Computed values

1. Ga3P2As (space group P3m1): PBE0@PBE calculated widest gap near the Fermi level 2.734 eV, calculated gap between filled and empty levels 2.734 eV
2. Mg2AsI (space group P3m1), neutral native Mg interstitial, 36-atom cell: LDA calculated widest gap near the Fermi level 0.850 eV, calculated gap between filled and empty levels 0.000 eV
3. SnGe4Si (space group C2): r²SCAN calculated widest gap near the Fermi level 0.613 eV, calculated gap between filled and empty levels 0.613 eV
4. LiZnP (space group F-43m), substitutional Ni impurity at the Li site, 1 in 16: LDA calculated widest gap near the Fermi level 0.912 eV, calculated gap between filled and empty levels 0.000 eV; vs experimental value: undoped LiZnP (F-43m): band gap = 2.12 eV (95 K)
5. B2NP (space group R3m), neutral P-site vacancy, 28-atom cell: HSE06 calculated widest gap near the Fermi level 1.591 eV, calculated gap between filled and empty levels 1.591 eV, net spin moment of the cell 1 μB, largest spin moment on one atom 0.380 μB
6. Rb4TiSe4 (space group P-43m), neutral native Rb interstitial, 36-atom cell: HSE06 calculated widest gap near the Fermi level 1.763 eV, calculated gap between filled and empty levels 0.628 eV, net spin moment of the cell 1 μB, largest spin moment on one atom 0.217 μB
7. InGa3TeSe3 (space group P3m1): PBE+D3(BJ) calculated widest gap near the Fermi level 0.391 eV, calculated gap between filled and empty levels 0.391 eV
8. Sc2CSe (space group R3m), neutral Sc vacancy (7-fold site), 28-atom cell: PBE calculated widest gap near the Fermi level 0.439 eV, calculated gap between filled and empty levels 0.038 eV
9. Sc2AlN3 (space group C2/m): HSE06 calculated widest gap near the Fermi level 1.484 eV, calculated gap between filled and empty levels 1.484 eV
10. Ga4AsPSb2 (space group Pm): r2SCAN+D4 calculated widest gap near the Fermi level 0.391 eV, calculated gap between filled and empty levels 0.391 eV
11. W3MoO12 (space group Pmm2): PBEsol calculated widest gap near the Fermi level 0.295 eV, calculated gap between filled and empty levels 0.295 eV
12. Al4Te2SeS (space group P3m1), neutral Se antisite on the S site, 32-atom cell: r2SCAN+D3(BJ) calculated widest gap near the Fermi level 1.136 eV, calculated gap between filled and empty levels 1.136 eV